crystal & symmetry & case & lab value & functional & result \\
\hline
monoclinic CdMnSe$_2$ & Cm & -1.6% biaxial strain in the (010) plane & - & DFT-PBEsol & lattice parameter along the a axis 7.059 angstrom; b-axis length 4.292 angstrom; c-axis lattice parameter 6.732 angstrom; ρ 5.298 g/cc; average distance from each atom to its closest neighbor 2.507 angstrom; shortest Se–neighbor distance in the first coordination shell 2.474 angstrom \\
monoclinic Au$_2$P$_3$ & C2/m & +4.5% uniaxial strain along [001] & Au2P3 (C2/m): a = 5.863, b = 14.439, c = 4.674 Å (X-ray diffraction, on the paper's own axes) & DFT-r2SCAN & lattice parameter along the a axis 5.821 angstrom; b-axis length 14.20 angstrom; c-axis lattice parameter 4.944 angstrom; ρ 8.316 g/cc; average distance from each atom to its closest neighbor 2.270 angstrom; shortest P–neighbor distance in the first coordination shell 2.214 angstrom \\
monoclinic Bi$_3$SbTe$_6$ & Pm & -1.5% biaxial strain in the (001) plane & - & PBE+D3(BJ) & lattice parameter along the a axis 7.438 angstrom; b-axis length 4.290 angstrom; c-axis lattice parameter 10.55 angstrom; ρ 7.681 g/cc; average distance from each atom to its closest neighbor 3.052 angstrom; shortest Bi–neighbor distance in the first coordination shell 3.029 angstrom \\
rhombohedral NbMo & R-3m & - & - & DFT-PBEsol & lattice parameter along the a axis 3.072 angstrom; c-axis lattice parameter 12.30 angstrom; ρ 9.357 g/cc; average distance from each atom to its closest neighbor 2.711 angstrom \\
monoclinic W$_2$MoReTe$_8$ & Pm & -1.6% uniaxial strain along [100] & - & PBE+D3(BJ) & lattice parameter along the a axis 6.194 angstrom; b-axis length 3.462 angstrom; c-axis lattice parameter 13.69 angstrom; ρ 9.476 g/cc; average distance from each atom to its closest neighbor 2.717 angstrom; shortest W–neighbor distance in the first coordination shell 2.713 angstrom \\
BaFCl & F-43m & at 4 GPa & BaFCl (phase not stated) at ambient pressure: density 4.51 g/cm³ (291 K, tetragonal) & DFT (LDA) & lattice parameter along the a axis 6.578 angstrom; ρ 4.475 g/cc; average distance from each atom to its closest neighbor 2.848 angstrom; shortest Ba–neighbor distance in the first coordination shell 2.848 angstrom; longest Ba–neighbour distance in the first coordination sphere 2.848 angstrom; ΔV/V$_0$ -7.006 % \\
tetragonal dimanganese arsenide (Mn$_2$As) & P4/nmm & -1.2% uniaxial strain along [110] & unstrained Mn2As (tetragonal, P4/nmm): a = 3.78 Å (powder, 298 K, x-ray diffraction) & DFT-PBEsol & lattice parameter along the a axis 3.527 angstrom; c-axis lattice parameter 6.273 angstrom; ρ 7.868 g/cc; average distance from each atom to its closest neighbor 2.403 angstrom; shortest Mn–neighbor distance in the first coordination shell 2.397 angstrom; longest Mn–neighbour distance in the first coordination sphere 3.102 angstrom \\
TaWTe$_4$ & - & ultrathin sheet & - & DFT-PBEsol & lattice parameter along the a axis 3.534 angstrom; b-axis length 6.129 angstrom; average distance from each atom to its closest neighbor 2.727 angstrom; distance between the outermost atomic planes 3.821 angstrom \\
PbZrO3 & P4mm & - & PbZrO3 (Pbam): density 8.3 g/cm³ & DFT-PBEsol & lattice parameter along the a axis 4.114 angstrom; c-axis lattice parameter 4.251 angstrom; ρ 7.997 g/cc; average distance from each atom to its closest neighbor 2.132 angstrom; shortest Zr–neighbor distance in the first coordination shell 1.972 angstrom; longest Zr–neighbour distance in the first coordination sphere 2.279 angstrom \\
rhombohedral ZrTaC$_2$ & R-3m & - & - & DFT-PBE & lattice parameter along the a axis 3.236 angstrom; c-axis lattice parameter 15.94 angstrom; ρ 10.21 g/cc; average distance from each atom to its closest neighbor 2.272 angstrom \\
monoclinic NaLi$_2$Bi$_3$S$_6$ & C2/m & - & - & DFT-PBE & lattice parameter along the a axis 6.965 angstrom; b-axis length 12.04 angstrom; c-axis lattice parameter 6.907 angstrom; ρ 5.214 g/cc; average distance from each atom to its closest neighbor 2.776 angstrom; conventional unit cell angle β 109.7 degrees \\
orthorhombic Si$_5$C$_3$Ge$_2$ & Imm2 & +2% biaxial strain in the (001) plane & - & DFT-r2SCAN & lattice parameter along the a axis 3.392 angstrom; b-axis length 17.35 angstrom; c-axis lattice parameter 4.832 angstrom; ρ 3.757 g/cc; average distance from each atom to its closest neighbor 2.023 angstrom; shortest Ge–neighbor distance in the first coordination shell 2.290 angstrom \\